With Stillinger-Weber (force field), we obtain for Cd3Zn3S5Se in Cm (remark: without LO-TO splitting) a highest Γ-point phonon frequency of 438 cm⁻¹.

Calculations on Al4AsSb3 in P-43m with r2SCAN (remark: without LO-TO splitting) yield a highest Γ-point phonon frequency of 357 cm⁻¹.

With PBEsol, we obtain for WO3 in Pm-3m ((001) plane strained biaxially by +1%, remaining dimensions unchanged) (remark: without LO-TO splitting) a highest Γ-point phonon frequency of 555 cm⁻¹.

Calculations on rock-salt TiC with optB88-vdW (remark: without LO-TO splitting) yield a highest Γ-point phonon frequency of 508 cm⁻¹.

With PBEsol, we obtain for delafossite CuInO2 (-1% biaxial strain parallel to (0001)) (remark: without LO-TO splitting) a highest Γ-point phonon frequency of 659 cm⁻¹. When unstrained CuInO2 (3-layer polytype, R-3m) is measured, the highest zone-centre phonon is 678 cm⁻¹ (powder, Raman).

With PBE, we obtain for corundum-type In2O3 in R-3c (+2% biaxial strain in the (0001) plane) (remark: without LO-TO splitting) a highest Γ-point phonon frequency of 542 cm⁻¹. Experiment gives In2O3 (R-3c) a highest zone-centre phonon of 590 cm⁻¹ (the highest Raman-active mode, of Eg symmetry, at room temperature, by Raman scattering, on a powder).

Calculations on InGa2BSb4 in Pmm2 with PET-OMat-S (machine-learned potential) (remark: without LO-TO splitting) yield a highest Γ-point phonon frequency of 450 cm⁻¹.

Calculations on InP with PBE (remark: without LO-TO splitting) yield a highest Γ-point phonon frequency of 284 cm⁻¹. Experiment gives it a highest zone-centre phonon of 308.2 cm⁻¹ (zincblende, 4.2 K, quoted from earlier work).

With PBE, we obtain for gray tin (Sn) (remark: without LO-TO splitting) a highest Γ-point phonon frequency of 174 cm⁻¹. Experimentally, Sn (diamond cubic (alpha-Sn), Fd-3m) has a highest zone-centre phonon of 198 cm⁻¹ (film, 300 K, Raman spectroscopy).

With PBEsol, we obtain for InAsNi2O6 in R3 (remark: without LO-TO splitting) a highest Γ-point phonon frequency of 633 cm⁻¹.

With optB88-vdW, we obtain for CuIn2Sn2 in I4/mmm (remark: without LO-TO splitting) a highest Γ-point phonon frequency of 134 cm⁻¹.

Calculations on RbZn4As3 in P4/mmm with r2SCAN (remark: without LO-TO splitting) yield a highest Γ-point phonon frequency of 232 cm⁻¹.

Calculations on YScTa2O8 in C2 with LDA (remark: without LO-TO splitting) yield a highest Γ-point phonon frequency of 817 cm⁻¹.

Calculations on tetragonal CsO2 (-1% biaxial strain parallel to (001)) with SevenNet-l3i5 (machine-learned potential) (remark: without LO-TO splitting) yield a highest Γ-point phonon frequency of 1110 cm⁻¹. Measurements on unstrained CsO2 (I4/mmm) find a highest zone-centre phonon of 1134 cm⁻¹ (powder, 295 K, Raman).

Calculations on NaThCuS3 in Cmcm with r2SCAN (remark: without LO-TO splitting) yield a highest Γ-point phonon frequency of 315 cm⁻¹.

With PBE, we obtain for Mg2ZrTiS6 in R3 (-1% [11-20] uniaxial strain) (remark: without LO-TO splitting) a highest Γ-point phonon frequency of 348 cm⁻¹.

With SevenNet-l3i5 (machine-learned potential), we obtain for ZrTi3Se8 in C222 (remark: without LO-TO splitting) a highest Γ-point phonon frequency of 256 cm⁻¹.

With PBEsol, we obtain for Nb2TiRe in P2/m ((001) plane strained biaxially by +2.4%, remaining dimensions unchanged) (remark: without LO-TO splitting) a highest Γ-point phonon frequency of 241 cm⁻¹.

With MACE-MPA-0 (machine-learned potential), we obtain for a nanosheet of HfSTe (+1% equibiaxial in-plane strain) (remark: without LO-TO splitting) a highest Γ-point phonon frequency of 256 cm⁻¹.

Calculations on Ca3AlNbO7 in I4mm with SevenNet-l3i5 (machine-learned potential) (remark: without LO-TO splitting) yield a highest Γ-point phonon frequency of 740 cm⁻¹.

With SevenNet-l3i5 (machine-learned potential), we obtain for MgCuP in Pnma (remark: without LO-TO splitting) a highest Γ-point phonon frequency of 296 cm⁻¹.

With PBEsol, we obtain for B2 MnPd in Pm-3m (remark: not the ground state; without LO-TO splitting) a highest Γ-point phonon frequency of 210 cm⁻¹.

With LDA, we obtain for CdSiSe2 in P-6m2 (remark: without LO-TO splitting) a highest Γ-point phonon frequency of 337 cm⁻¹.

With MACE-MPA-0 (machine-learned potential), we obtain for SrPbTiSnS6 in F-43m (remark: without LO-TO splitting) a highest Γ-point phonon frequency of 422 cm⁻¹.